HSE gives RbKBaSnI6 (R3) a calculated bandgap energy of 3.58 eV.

GGA-PBEsol gives MgHf2Zr intermetallic (P4mm, No. 99) an elastic Debye temperature θD of 253.1 K.

optB86b-vdW gives Pb3STe2 (I4/mmm, No. 139) an atomic volume of 31.8 Å³ per atom.

r²SCAN gives Ba2AgCu intermetallic (R3m, No. 160) (biaxial ε∥ = -3%, (11-20) plane) a lowest zone-centre optic mode frequency (negative when imaginary) of 43.42 cm^-1.

PET-OMat-S (machine-learned potential) predicts that Yb2AgRu3Si4 (C222) has a polycrystalline transverse sound velocity of 2.759 km s⁻¹ and an elastic Debye temperature θD of 358.7 K.

HSE06+D3 predicts that YHBr2 (P63/mmc) (-1.2% biaxial strain in the (0001) plane) (remark: without LO-TO splitting) has a top zone-centre optical mode of 1186 cm^-1.

rSCAN gives Cu2ZnGeTe4 (I-42m, No. 121) a calculated bandgap energy of 0.00 eV.

HSE gives aluminum thallium antimonide (AlTlSb2) (I-42d, No. 122) a calculated bandgap energy of 0.35 eV.

GGA-PBEsol predicts that WCu3 intermetallic (P63/mmc, No. 194) has an E_f of 0.41 eV per atom.

r²SCAN gives CaLaIrCu (Amm2) a lattice parameter a of 4.120 Å, a unit-cell parameter b of 4.091 Å, a cell length c of 11.16 Å, a density of 7.673 g/cc and an average nearest-neighbour interatomic distance of 2.795 Å.

GGA-PBEsol predicts that Cd8S3SeTe4 (P3m1) has a shear modulus (VRH average) of 14.00 GPa, an aggregate Young's modulus Y (VRH) of 38.24 GPa, an elastic tensor component C11 of 66.55 GPa, an elastic tensor component C12 of 39.56 GPa, an elastic tensor component C13 of 33.88 GPa and an elastic tensor component C33 of 79.12 GPa.

GGA-PBEsol gives titanium osmium phosphide (TiOsP) (P-62m, No. 189) an E_f of -0.91 eV per atom.

r²SCAN gives erbium oxysulfide (Er2O2S) (P-3m1, No. 164) a largest on-site spin moment of 2.954 μB.

HSE gives titanium molybdenum germanide (Ti2MoGe2) (C2/m, No. 12) a calculated bandgap energy of 0.00 eV.

r2SCAN+D3(BJ) predicts that hafnium zirconium platinum sulfide (HfZrPtS6) (P3m1, No. 156) (biaxial ε∥ = +0.75%, (0001) plane) has a lattice parameter a of 3.636 Å, a cell length c of 16.83 Å, a density of 5.666 g/cc, an average nearest-neighbour interatomic distance of 2.502 Å, a smallest first-neighbour distance of hafnium of 2.541 Å and a d_max from Hf to its first coordination shell of 2.542 Å.

LDA+U gives rubidium scandium zinc chloride (RbScZnCl6) (P312, No. 149) a calculated bandgap energy of 3.63 eV.

HSE gives silver sodium tin iodide (AgNaSn2I6) (R3, No. 146) a lowest zone-centre optic mode frequency (negative when imaginary) of 12.89 cm^-1.

WC predicts that A15 vanadium-gallium (Pm-3n, No. 223) has a density of electronic states g(E) within roughly 0.2 eV on either side of the Fermi level of 1.820 states/eV per atom.

LDA predicts that CdSn2ZnO4 (Pm) has a K0 of 69 GPa.

GGA-PBEsol predicts that TlGeI3 (R-3) (on the lattice of TlSnI3) has a calculated bandgap energy of 2.14 eV.

GGA-PBEsol predicts that 4H-ZnS (P63mc) (+1% uniaxial strain along [0001], other dimensions held) has an energy relative to the unstrained structure of 0.452 meV per atom and a uniaxial stress σ (positive in tension) of 1.456 GPa.

LAK gives cesium gold antimonide (Cs2AuSb) (Cmcm, No. 63) an atomic volume of 44.9 Å³ per atom.

OFR2 predicts that InGa2 (R-3m) has a density of electronic states g(E) within roughly 0.2 eV on either side of the Fermi level of 0.368 states/eV per atom and an average band velocity magnitude at EF of 11.03 10⁵ m/s.

GGA-PBEsol predicts that CsMgSbCl6 (P312, No. 149) has an E_f of -1.54 eV per atom.

r²SCAN predicts that CaCl2-type platinum dioxide (-1.5% strain applied along the [001] axis) has an atomic volume of 10.7 Å³ per atom.

Measurements on unstrained Cr3Si (Pm-3n) find a volume of 11.81 Å³/atom (diffraction). HSE gives trichromium silicide (Cr3Si) (Pm-3n, No. 223) (biaxial ε∥ = -1.2%, (110) plane) an atomic volume of 10.8 Å³ per atom.

TASK predicts that OsSi4P4 (P1, No. 1) (+3% strain applied along the [010] axis) has a calculated smallest direct gap of 2.389 eV.

HSE gives Pt4S7Te (R3m) an elastic Debye temperature θD of 243.3 K.

r2SCAN-L predicts that GaAl2BN4 (P3m1, No. 156) has an atomic volume of 9.6 Å³ per atom.

BEEF-vdW gives lead cadmium tin telluride (PbCdSn2Te4) (P2/m, No. 10) (-0.8% strain applied along the [001] axis) (remark: without LO-TO splitting) a top zone-centre optical mode of 109 cm^-1.

PET-OMAD-S (machine-learned potential) predicts that rhombohedral antimony (R-3m, No. 166) (+3% biaxial (10-10) strain at constant perpendicular cell length) has an energy relative to the unstrained structure of 14.19 meV per atom and an avg. in-plane stress (+ = tension) of 2.320 GPa.

MACE-MPA-0 (machine-learned potential) predicts that FePd2Cu intermetallic (P4/mmm, No. 123) has a K0 of 159 GPa.